Simulation summary

AlGa5P3Sb3 (R3, #146) was studied in DFT (PBE), where its density of states within about 0.4 eV of the Fermi energy equals 0.065 states/eV per atom. CO2 (P63/mmc, #194) was studied in DFT (PBEsol), where its conduction-band effective mass equals 0.79 mₑ. Within optB86b-vdW, HfW2Si6 (hafnium tungsten silicide) (C222, #21) is found to have a heat of formation of -0.33 eV per atom. BaEuZr2O6 (P4/mmm) was studied in DFT (PBEsol), where its maximum atom-resolved spin moment equals 6.644 μ_B. Within PBE+D3(BJ), Hf2ZrS6 (hafnium zirconium sulfide) (P-3m1, #164) (under uniaxial strain of +0.75% in the [1-100] direction) is found to have a lowest zone-center optical phonon frequency (negative if imaginary) of 21.75 cm^-1, a direction-averaged optical dielectric constant of 9.300 and a direction-averaged n(0) of 3.050. 2H delafossite AlCuO2 (-1.2% isotropic strain within the (0001) plane) was studied in r2SCAN meta-GGA, where its volume equals 9.7 A^3/atom. When unstrained AlCuO2 (P63/mmc) is measured, the volume is 9.99 Å³/atom (diffraction). Within DFT (PBE), La2O3 (lanthanum oxide) (P6/mmm, #191) (P-62m before relaxation) is found to have a crystallographic density D_x of 4.692 g/cm³, an avg. NN distance r_NN of 2.465 Å, a cell length a of 6.367 Å, a c of 3.285 Å and a minimum La–neighbor distance d_min of 2.465 Å. Measurements on La2O3 (P-3m1) find a density of 6500 kg/m³. AlBN2 (Amm2, #38) was studied in rev-vdW-DF2, where its cell length a equals 2.789 Å, its lattice parameter b equals 6.117 Å, its c equals 4.992 Å, its crystallographic density D_x equals 2.566 g/cm³ and its avg. NN distance r_NN equals 1.537 Å. Within DFT (PBE), ordered MgS0.5Se0.5 (P-4m2, #115) is found to have an elastic stiffness coefficient c33 of 63.21 GPa, an elastic stiffness coefficient c44 of 26.20 GPa, a polycrystalline Poisson's ratio ν (Hill average) of 0.341, a longitudinal sound velocity v_l (polycrystalline) of 5.284 km s⁻¹, a polycrystalline shear wave velocity of 2.598 km s⁻¹ and a Debye temperature from elastic constants of 297.5 K. TiPtSi (titanium platinum silicide) (F-43m, #216) (lattice fixed to that of HfPtSi) was studied in DFT (PBEsol) (remark: without LO-TO splitting), where its highest optical phonon frequency at Γ equals 240 cm^-1. Within PBE+D3(BJ), GaInSeTe (P-6m2, #187) (under uniaxial strain of +2.4% in the [11-20] direction) is found to have a volume of 29.9 A^3/atom. Within DFT (PBEsol), Sn7Si5 (P3m1) is found to have a density of states within about 0.4 eV of the Fermi energy of 0.194 states/eV per atom. Al2InBP4 (P3m1, #156) (under uniaxial strain of +0.75% in the [0001] direction) was studied in r2SCAN meta-GGA, where its lowest zone-center optical phonon frequency (negative if imaginary) equals 58.27 cm^-1. Within DFT (PBEsol), stannite SnHgCu2Se4 is found to have a crystallographic density D_x of 6.532 g/cm³, an avg. NN distance r_NN of 2.453 Å, a cell length a of 5.825 Å, a c of 11.42 Å and a mean distance between the selenium site and the 4 closest atoms of 2.512 Å. Measurements on SnHgCu2Se4 (I-42m) find a density of 6.47 g/cm³ (tetragonal, experimental density) and a = 5.818 Å (tetragonal). MoW3S4Se4 (Cm, #8) (+0.8% isotropic strain within the (100) plane) was studied in PBE0@PBE, where its calculated band-gap energy equals 1.92 eV. Within AM05, Nb2CGa MAX phase (P63/mmc) is found to have a density of states within about 0.2 eV of the Fermi energy of 0.428 states/eV per atom. Within r²SCAN+rVV10, FePtNi2 intermetallic (Pmmm, #47) is found to have a density of states within about 0.2 eV of the Fermi energy of 0.774 states/eV per atom, a Fermi velocity averaged over the Fermi surface of 3.344 10⁵ m/s, a spin polarisation near the Fermi level of -58.11 % and a maximum atom-resolved spin moment of 3.138 μ_B. Within MACE-MPA-0 (machine-learned potential), NiPt intermetallic (R-3m, #166) is found to have a volume of 13.6 A^3/atom. ordered Ga0.5In0.5Sb (C2/m, #12) was studied in DFT-LDA, where its density of states within about 0.2 eV of the Fermi energy equals 0.381 states/eV per atom and its Fermi velocity averaged over the Fermi surface equals 10.38 10⁵ m/s. Within PET-OMAD-S (machine-learned potential), Hf3Si3N8 (P31c, #159) is found to have a volume of 13.3 A^3/atom. Within DFT (PBEsol), AlB2-type HfB2 (P6/mmm, #191) (remark: without LO-TO splitting) is found to have a highest optical phonon frequency at Γ of 827 cm^-1. Within HSE06@PBE, a freestanding sheet of ordered SnS1.5Se0.5 is found to have a calculated band-gap energy of 1.83 eV. A freestanding sheet of GaGe2SbS5 was studied in DFT (PBE) (remark: doubtful), where its ionisation energy equals 5.17 eV. Within DFT (PBE), HfNbCN (P4/mmm) is found to have a density of states within about 0.2 eV of the Fermi energy of 0.358 states/eV per atom and a Fermi velocity averaged over the Fermi surface of 8.076 10⁵ m/s. Sn3S4Se2 (Cm) (-0.75% biaxial strain in the (001) plane) was studied in HSE06@PBE, where its calculated smallest direct gap equals 1.699 eV. Within r2SCAN meta-GGA, hexagonal Li3P (P63/mmc, #194) (+1% isotropic strain within the (11-20) plane) (remark: without LO-TO splitting) is found to have a highest optical phonon frequency at Γ of 479 cm^-1. Within PBE+D3(BJ), NiNb2S5 (nickel niobium sulfide) (Cmcm, #63) (-1.5% isotropic strain within the (010) plane) is found to have a d_max from Nb to its first coordination shell of 2.727 Å and a strain along the (010) plane normal of 1.104 %. Within HSE06@PBE, AgLaI4 (silver lanthanum iodide) (Pmc21, #26) (lattice fixed to that of NaLaI4) is found to have a calculated smallest direct gap of 3.221 eV. Within PET-OMat-S (machine-learned potential), Fe4Co3Ni intermetallic (Cmmm, #65) is found to have a heat of formation of -0.02 eV per atom. Within DFT (PBE), Hf2RuNi intermetallic (Cmmm, #65) is found to have a density of states within about 0.4 eV of the Fermi energy of 0.698 states/eV per atom. Within DFT (PBEsol), Fe2RuNi (P2/m) (on the lattice of Fe2CoNi) is found to have a density of states within about 0.2 eV of the Fermi energy of 1.414 states/eV per atom, a Fermi velocity averaged over the Fermi surface of 2.542 10⁵ m/s and a maximum atom-resolved spin moment of 1.903 μ_B. antiperovskite GaCo3N (lattice fixed to that of Cr3GaN) was studied in DFT (PBEsol), where its B_0 equals 175 GPa.